[PBE+rVV10L] GeSiCSn [R3m, No. 160]: average DOS within approximately ±0.2 eV of the Fermi level = 0.343 states/eV per atom, average Fermi velocity = 8.372 10⁵ m/s
[WC] platinum palladium nickel germanide Pt2PdNiGe4 [Pm, No. 6], at 6 GPa: average DOS within approximately ±0.2 eV of the Fermi level = 0.285 states/eV per atom
[PBE+D3(BJ)] MoReS2Te2 [P3m1], -4.5% biaxial strain in the (0001) plane, other dimensions held: average DOS within approximately ±0.2 eV of the Fermi level = 0.336 states/eV per atom, half-trace of the in-plane stress tensor (compression negative) = -11.13 GPa
[r2SCAN+D3(BJ)] GaBAsSb [Pmm2, No. 25] (remark: doubtful): average DOS within approximately ±0.2 eV of the Fermi level = 0.034 states/eV per atom
[DFT-PBE] MoGeSi [Cmcm, No. 63], (010) plane strained biaxially by +2% (remark: doubtful): average DOS within approximately ±0.2 eV of the Fermi level = 0.129 states/eV per atom
[DFT (r2SCAN)] indium metal (In) [P63/mmc, No. 194]: average DOS within approximately ±0.2 eV of the Fermi level = 0.453 states/eV per atom, average Fermi velocity = 12.04 10⁵ m/s
[DFT-PBEsol] ordered Si0.5Ge0.5 [P63/mmc, No. 194] (remark: doubtful): average DOS within approximately ±0.2 eV of the Fermi level = 0.345 states/eV per atom
[RPBE] NaCl-type erbium monoantimonide, under biaxial strain of +2% in the (111) plane, other dimensions fixed: average DOS within approximately ±0.2 eV of the Fermi level = 7.462 states/eV per atom, average Fermi velocity = 0.396 10⁵ m/s, spin polarization near EF = -96.08 %, largest local magnetic moment (spin contribution) = 2.638 μB [measured: unstrained ErSb (Fm-3m): ordered moment = 7 μB (powder, for Er, neutron diffraction)]
[DFT-PBE] BaSrCoNiO5 [Pmmm, No. 47], at 2 GPa: average DOS within approximately ±0.2 eV of the Fermi level = 0.777 states/eV per atom, spin polarization near EF = -88.08 %, largest local magnetic moment (spin contribution) = 2.332 μB
[AM05] lanthanum lutetium titanium oxide LaLuTi2O6 [I-42m, No. 121]: average DOS within approximately ±0.2 eV of the Fermi level = 0.581 states/eV per atom
[r2SCAN+D3(BJ)] BaAg2Ga intermetallic [R-3m, No. 166]: average DOS within approximately ±0.2 eV of the Fermi level = 0.508 states/eV per atom, average Fermi velocity = 5.985 10⁵ m/s
[DFT-PBE] La2AuAgAl6 intermetallic [P4mm, No. 99], -2% [010] uniaxial strain: average DOS within approximately ±0.2 eV of the Fermi level = 0.256 states/eV per atom
[LDA+SOC] TaRu2Ag intermetallic [Fm-3m, No. 225], at 10 GPa: average DOS within approximately ±0.2 eV of the Fermi level = 1.221 states/eV per atom, average Fermi velocity = 3.205 10⁵ m/s
[optB88-vdW] PbSi3C3Sn [P3m1, No. 156], (0001) plane strained biaxially by +1.6% (remark: doubtful: the k-mesh, or the interpolation on it, may be too coarse): average DOS within approximately ±0.2 eV of the Fermi level = 0.220 states/eV per atom
[DFT-PBE] zirconium niobium nitride ZrNbN2 [P-6m2, No. 187]: average DOS within approximately ±0.2 eV of the Fermi level = 0.391 states/eV per atom, average Fermi velocity = 4.175 10⁵ m/s
[AM05] TaSiCSn [Pmm2, No. 25]: average DOS within approximately ±0.2 eV of the Fermi level = 0.579 states/eV per atom, average Fermi velocity = 3.482 10⁵ m/s
[DFT-PBEsol] SrCaCd4Bi4 intermetallic [P2/m, No. 10], (001) plane strained biaxially by -3% (remark: doubtful: the average over energy may be far from the value at the Fermi level itself, and can even change the other way): average DOS within approximately ±0.2 eV of the Fermi level = 0.066 states/eV per atom
[DFT (r2SCAN)] Cs2CuPBr6 [P4/mmm, No. 123]: average DOS within approximately ±0.2 eV of the Fermi level = 0.157 states/eV per atom
[PW91] orthorhombic PtSi [Pnma], -2.25% biaxial strain in the (010) plane: average DOS within approximately ±0.2 eV of the Fermi level = 0.223 states/eV per atom
[BLYP] MgY2NiAg intermetallic [Cmmm, No. 65], (100) plane strained biaxially by +1.5% (remark: doubtful): average DOS within approximately ±0.2 eV of the Fermi level = 0.776 states/eV per atom
[DFT-PBE] D022 Mn3Ga [I4/mmm, No. 139]: average DOS within approximately ±0.2 eV of the Fermi level = 0.788 states/eV per atom, average Fermi velocity = 2.893 10⁵ m/s, spin polarization near EF = -53.56 %, largest local magnetic moment (spin contribution) = 2.835 μB [measured: ordered moment = 3.29 μB (D0_22, for Mn, 2b site, total magnitude, tilted 21 deg from c-axis, neutron diffraction)]
[DFT (r2SCAN)] GaB2PAs2 [P3m1]: average DOS within approximately ±0.2 eV of the Fermi level = 0.088 states/eV per atom
[DFT-PBE] Nb4BPO2 [P-3m1, No. 164]: average DOS within approximately ±0.2 eV of the Fermi level = 0.503 states/eV per atom
[r2SCAN+rVV10] GeTiCSn [P3m1, No. 156]: average DOS within approximately ±0.2 eV of the Fermi level = 0.635 states/eV per atom, average Fermi velocity = 2.887 10⁵ m/s
[DFT-PBE] ScBN2 [P-3m1], on the lattice of AlBN2 (remark: doubtful): average DOS within approximately ±0.2 eV of the Fermi level = 0.506 states/eV per atom
[DFT-PBEsol] tungsten rhenium oxide WReO6 [P4/mmm, No. 123]: average DOS within approximately ±0.2 eV of the Fermi level = 0.165 states/eV per atom
[DFT-PBE] bcc vanadium metal, at 20 GPa: average DOS within approximately ±0.2 eV of the Fermi level = 1.605 states/eV per atom, average Fermi velocity = 4.346 10⁵ m/s, intraband plasma frequency ωp (isotropic average) = 8.910 eV, (ρλ)_avg over directions = 3.201 10⁻¹⁶ Ω m² [measured: V (Im-3m) at ambient pressure: plasma energy = 4.92 eV (from infrared Drude fit, optical)]
[DFT-PBEsol] CuInSn intermetallic [P3m1, No. 156]: average DOS within approximately ±0.2 eV of the Fermi level = 0.358 states/eV per atom, average Fermi velocity = 10.59 10⁵ m/s
[DFT-PBE] LuTaP2Cl2 [R-3m, No. 166], at 6 GPa: average DOS within approximately ±0.2 eV of the Fermi level = 0.494 states/eV per atom
[revPBE] ordered Hf0.5Ti0.5N [P4/mmm, No. 123], (001) plane strained biaxially by +1%: average DOS within approximately ±0.2 eV of the Fermi level = 0.443 states/eV per atom, average Fermi velocity = 6.935 10⁵ m/s, half-trace of the in-plane stress tensor (compression negative) = 5.504 GPa
[LDA+U] lithium cobalt dioxide (LiCoO2) [P4/mmm, No. 123]: average DOS within approximately ±0.2 eV of the Fermi level = 0.286 states/eV per atom, average Fermi velocity = 3.825 10⁵ m/s, spin polarization near EF = -17.93 %, largest local magnetic moment (spin contribution) = 2.825 μB
[DFT-PBEsol] ZrVAl6 [P4/mmm]: average DOS within approximately ±0.2 eV of the Fermi level = 0.633 states/eV per atom, spin polarization near EF = 31.55 %, largest local magnetic moment (spin contribution) = 1.301 μB